orthorhombic LaGaO3 (Pnma): theory against experiment

Band gap
- calculated, an optimally tuned hybrid with spin-orbit coupling: 5.97 eV
- calculated, PBE0: 6.19 eV
- calculated, PBE: 3.33 eV
- calculated, HSE06: 5.45 eV
- calculated, G0W0 from HSE06, on the r²SCAN structure: 6.40 eV
- calculated, LC-ωPBE, on the r²SCAN structure: 10.97 eV
- calculated, r2SCAN: 4.39 eV
- calculated, G0W0 from r²SCAN: 5.92 eV
- calculated, PBEsol: 3.68 eV
- calculated, r²SCANh: 5.38 eV
- calculated, HSE06 with spin-orbit coupling, on the r²SCAN structure: 5.42 eV
- calculated, LDA: 3.54 eV
- calculated, GW (G0W0 from r²SCAN): 5.80 eV
- calculated, vdW-DF2: 2.73 eV
- measured: 4.4 eV

Thermal expansion at 300 K
- calculated, fully quasi-harmonic phonons in HSE06 (with r²SCAN's k-mesh correction): 7.7 10⁻⁶/K
- calculated, first-order quasi-harmonic phonons in HSE06 (with r²SCAN's k-mesh correction): 7.4 10⁻⁶/K
- measured: 9 10⁻⁶/K (orthorhombic)
- measured: 10.55 10⁻⁶/K (orthorhombic, 298 K)
- measured: 10 10⁻⁶/K (orthorhombic perovskite)
- measured: 10.6 10⁻⁶/K (orthorhombic, single crystal)

Volume
- calculated, LDA: 11.38 Å³/atom
- calculated, r²SCANh: 11.73 Å³/atom
- calculated, PBE0: 11.8 Å³/atom
- calculated, r2SCAN: 11.82 Å³/atom
- calculated, B3LYP: 12.21 Å³/atom
- calculated, HSE06: 11.8 Å³/atom
- calculated, PET-OMat-S (machine-learned potential): 12.27 Å³/atom
- calculated, PBEsol, at 300 K with vibrations, on the crystal relaxed again in that: 11.87 Å³/atom
- calculated, PBE: 12.24 Å³/atom
- calculated, PET-MAD-S 1.6 (machine-learned potential): 11.79 Å³/atom
- calculated, vdW-DF2: 13.01 Å³/atom
- calculated, PBEsol: 11.74 Å³/atom
- calculated, RPBE: 12.59 Å³/atom
- calculated, r²SCAN0: 11.59 Å³/atom
- measured: 11.78 Å³/atom (diffraction)
- measured: 11.74 Å³/atom (diffraction)

Bulk modulus
- calculated, PET-MAD, Reuss's bound at 300 K, on a structure that the potential relaxed and DFT didn't: 163 GPa
- calculated, r²SCAN+D4: 184 GPa
- calculated, r²SCAN, under hydrostatic pressure: 178 GPa
- calculated, PBEsol: 172 GPa
- calculated, r2SCAN: 180 GPa
- calculated, PBE0: 179 GPa
- calculated, BLYP, under hydrostatic pressure: 138 GPa
- calculated, LAK, under hydrostatic pressure: 172 GPa
- calculated, LDA: 187 GPa
- calculated, optB86b-vdW: 163 GPa
- calculated, PBE: 155 GPa
- calculated, vdW-DF-cx: 171 GPa
- calculated, r²SCANh: 186 GPa
- calculated, HSE06: 178 GPa
- measured: 172 GPa (isothermal equation of state from diffraction to 2.2 GPa)
- measured: 165 GPa (second-order Birch-Murnaghan fit to published V-P data)

Static dielectric constant
- calculated, PBE+D3: 27.5
- calculated, B3LYP: 28.2
- calculated, r²SCAN+D4: 26.35
- calculated, LDA: 26
- calculated, HSEsol: 24.7
- calculated, PBEsol: 27.1
- calculated, PBE: 29.6
- calculated, HSE06: 26
- calculated, PBE0: 25.9
- calculated, BLYP: 32.6
- calculated, r2SCAN: 27.02
- calculated, HSE06+D3: 23.9
- calculated, r²SCAN+D3: 26.2
- calculated, r²SCANh: 26.1
- measured: 25 (perovskite, 298 K)
- measured: 26 (orthorhombic perovskite)
- measured: 27 (by microwave measurement, on a polycrystal)

Density
- calculated, PBE: 6.95 g/cm³
- calculated, r2SCAN: 7.21 g/cm³
- calculated, HSE06: 7.23 g/cm³
- calculated, derived from the RPA on the volume (on PBEsol's orbitals): 7.2 g/cm³
- calculated, HSEsol: 7.42 g/cm³
- calculated, PBEsol: 7.248 g/cm³
- calculated, r²SCAN+U: 7.21 g/cm³
- calculated, r²SCAN+rVV10: 7.25 g/cm³
- calculated, r²SCAN0: 7.35 g/cm³
- measured: 7.208 g/cm³ (perovskite, from unit-cell volume)